TiBr3 (R-3) by BEEF-vdW => net magnetic moment μ 0.25 μB per atom
Ni2SiO4 (Fd-3m, #227), biaxially strained by -1.5% in the (111) plane by HSE => net magnetic moment μ 0.57 μB per atom
CoB2O4 (C2/c) by r²SCAN (remark: not the ground state) => net magnetic moment μ 0.43 μB per atom
CoAl (Pmmn, #59) by v2-sregTM => net magnetic moment μ 0.10 μB per atom
VHfS3Se (P3m1, #156) by LDA (VWN) => net magnetic moment μ 0.17 μB per atom
Pb2Fe2OS2F2 (I4/mmm, #139), at 4 GPa by r²SCAN+rVV10 => net magnetic moment μ 0.89 μB per atom
Mn2Pt3 (I4/mmm, #139) by GGA-PBEsol (remark: not the ground state) => net magnetic moment μ 1.65 μB per atom
MnZnGe (P4/nmm, #129) by optB88-vdW (remark: not the ground state) => net magnetic moment μ 0.72 μB per atom
NiSnO3 (R-3, #148), uniaxial strain ∥ [11-20]: -2.25% by PBEsol+SOC => net magnetic moment μ 0.40 μB per atom
B2 FeAl by r²SCAN => net magnetic moment μ 0.39 μB per atom
MnVF6 (R-3, #148) by PBEsol+SOC => net magnetic moment μ 0.75 μB per atom
CoCuPd8 (Cmmm, #65) by GGA-PBEsol => net magnetic moment μ 0.39 μB per atom
Cs2NaFeCl6 double perovskite (Fm-3m, #225), +0.75% shear, axes [001] and [110] by r²SCAN => net magnetic moment μ 0.50 μB per atom
NbAgCo3Ni (R3m, #160), biaxially strained by +1.5% in the (0001) plane by vdW-DF-cx => net magnetic moment μ 0.45 μB per atom
Ti3NbCu2 (P4/mmm, #123), cell parameters taken from Ti3NbPd2 by HSE => net magnetic moment μ 0.53 μB per atom
BaMn2Sn2 (I4/mmm, #139) by r²SCAN-L => net magnetic moment μ 0.00 μB per atom
CaMnS2O8 (C2/m) by r²SCAN => net magnetic moment μ 0.42 μB per atom
Cu2CdVS2Se2 (Fmm2, #42), cell parameters taken from Cu2CdSnS2Se2 by DFT-LDA => net magnetic moment μ 0.12 μB per atom
B2 FeV, biaxially strained by -3% in the (001) plane by HLE17 (remark: doubtful) => net magnetic moment μ 0.02 μB per atom [experiment: unstrained FeV (Pm-3m): saturation moment per atom = 0.41 μB (saturation magnetisation)]
L21 Co2MnGa, uniaxial strain ∥ [111]: +1.5% by MS-PBEl => net magnetic moment μ 1.03 μB per atom [experiment: unstrained Co2MnGa (cubic Heusler, Fm-3m): saturation moment per atom = 1 μB]
Mg2YCo2 (I4/mmm, #139) by MS0 => net magnetic moment μ 0.57 μB per atom
InMnGaF6 (P312, #149), biaxially strained by +3% in the (0001) plane, cell otherwise fixed by r²SCAN => net magnetic moment μ 0.56 μB per atom
FePdNi4 (F-43m, #216) by GGA-PBEsol (remark: doubtful) => net magnetic moment μ 0.90 μB per atom
VMoSSe3 (P3m1), on the lattice of TaMoSSe3 by TASK => net magnetic moment μ 0.17 μB per atom